[MACE-MPA-0 (machine-learned potential)] orthorhombic Ta10Ge5Si in Fmm2, -1.2% (001) biaxial strain: average volume per atom = 16.2 A^3/atom
[PBEsol] orthorhombic perovskite barium metatitanate, under an applied pressure of 2.5 GPa: average volume per atom = 12.4 A^3/atom; vs expt.: BaTiO3 (Amm2) at ambient pressure: volume 12.85 Å³/atom (diffraction)
[EAM (force field)] rhombohedral CoCu3Al3 in R3m (remark: doubtful: it relaxed to a cell whose proportions differ from the given one's by over 8%): C44 = 24.95 GPa
[r2SCAN] wurtzite cadmium(II) selenide in P63mc (remark: without LO-TO splitting): maximum zone-center phonon frequency (no LO-TO splitting) = 184 cm⁻¹
[MACE-MPA-0 (machine-learned potential)] Cu3VO4 in I-42m, +2% uniaxial strain along [100]: average volume per atom = 12.2 A^3/atom
[EAM (force field)] CoCu in P-6m2 (remark: without LO-TO splitting): maximum zone-center phonon frequency (no LO-TO splitting) = 294 cm⁻¹
[PET-MAD-S 1.6 (machine-learned potential)] trigonal Cs2HfF6 (caesium hexafluorohafnate) in P-3m1: E_form = -3.74 eV per atom
[MACE-MPA-0 (machine-learned potential)] tetragonal Mn2GaAlIn2 in P4mm (remark: not the ground state): lowest zone-centre optic mode frequency (negative when imaginary) = 72.38 cm⁻¹
[optB86b-vdW] hexagonal LaIr3Ge2 in P6/mmm: E_form = -0.66 eV per atom
[PBE] TiSi2 in Fm-3m: density = 3.286 g/cm3, mean nearest-neighbor separation = 2.575 angstrom, lattice parameter along the a axis = 5.947 angstrom, average nearest-neighbor distance at the 8-coordinate Ti site = 2.575 angstrom; vs expt.: TiSi2 (Fddd): density 4 g/cm³ (300 K)
[GLLB-SC] t-hafnium(IV) oxide (remark: doubtful): directional harmonic mean hole mass ⟨1/mh*⟩⁻¹ = 1.266 mₑ
[HSE06] trigonal Mg2Zn4S3Se3 in P3m1: theoretical min. direct gap = 2.828 eV